Simulation summary

## tetragonal Hg3SeTe2 (space group I-4m2, tetragonal), (100) face, film 6.8 angstroms in thickness
PBEsol results
calculated band-gap energy: 0.55 eV

## trigonal Cu2Al3 intermetallic (space group P-3m1, trigonal), (0001) face, film 20.0 angstroms in thickness
LDA results
E_vac − EF: 4.44 eV

## NiAs-type chromium antimonide, (10-10) face, film 10.4 angstroms in thickness
PBE results
DOS near EF (about ±0.2 eV): 0.455 states/eV per atom
maximum local spin moment: 3.060 μ_B

## monoclinic magnesium zinc oxide MgZn2O3 (space group Cm, monoclinic), point defect O(i)[0], 36-atom cell, chemical potentials of the pure elements
PBEsol results
E_f: 1.35 eV

## monoclinic BiSbTe3 (space group C2/m, monoclinic), 2D sheet, thickness 1 layer
HSE06 results
valence band maximum below the vacuum level: 5.43 eV

## monoclinic ordered BiSbS1.5Te1.5 (space group Cm, monoclinic), (010) face, film 6.2 angstroms in thickness
HSE06 results
remark: doubtful: the cell's symmetry or starting geometry may have kept it from a lower structure
calculated band-gap energy: 0.63 eV

## tetragonal barium palladium arsenide BaPd2As2 (space group P4/mmm, tetragonal), point defect As(Pd)[0], 30-atom cell, chemical potentials of the pure elements
PET-OMat-S (machine-learned potential) results
remark: doubtful: it relaxed to a cell whose proportions differ from the given one's by over 8%
E_f: 1.26 eV

## CoSi2 (cobalt disilicide), thin film exposing the (111) face, around 9 angstroms thick, outermost silicon swapped out for vanadium
PBE results
E_vac − EF: 3.29 eV

## CdTeMoO6 (space group P-421m)
PET-MAD-S 1.6+D3(BJ) (machine-learned potential) results
V/N: 13.8 Å³ per atom
experimental value: volume = 14.05 Å³/atom (diffraction)

## RuB2 (space group Pmmn), (100) surface, 5.7 Å film
MACE-MPA-0 (machine-learned potential) results
surface energy γ: 2.34 J/m^2

## orthorhombic ordered GeS0.25Se0.75 (space group Pmc2_1, orthorhombic), 2D sheet, 2-layer-thick film
HSE06@PBE results
remark: doubtful
CBM depth below vacuum: 3.29 eV

## tetragonal Rb2SnBrCl5 (space group I4mm, tetragonal)
PBEsol results
electron band mass: 0.44 m₀